Q: What does DFT (PBEsol) give for TiNbAlC (P-6m2)?
A: The V/N is 13.9 Å³ per atom.

Task: estimate the DFT (PBEsol) result for TiSi2 (I4/mmm).
Answer: V/N 13.9 Å³ per atom
Experimentally, TiSi2 (Fddd) has a volume of 14.14 Å³/atom (diffraction).

Task: estimate the PET-OMAD-S (machine-learned potential) result for WO3 (Pm-3m) (+1% biaxial strain in the (001) plane).
Answer: V/N 14.0 Å³ per atom
Experiment gives unstrained WO3 (P21/c) a volume of 13.24 Å³/atom (diffraction).

Q: What does DFT (PBEsol) give for C5Si3 (P3m1)?
A: The V/N is 9.1 Å³ per atom.

Q: What does DFT (r2SCAN) give for TiSiO4 (Cmmm)?
A: The V/N is 9.1 Å³ per atom.

Task: estimate the DFT (PBE) result for Sr2RuNbO6 (P4/mmm).
Answer: V/N 13.0 Å³ per atom

Q: What does DFT-LDA give for CsRbMg2Cl6 (P-6m2)?
A: The V/N is 25.3 Å³ per atom.

Task: estimate the DFT (PBE) result for ordered Hf0.25Ti0.75Si2 (C222) (-1.2% biaxial strain in the (001) plane).
Answer: V/N 14.4 Å³ per atom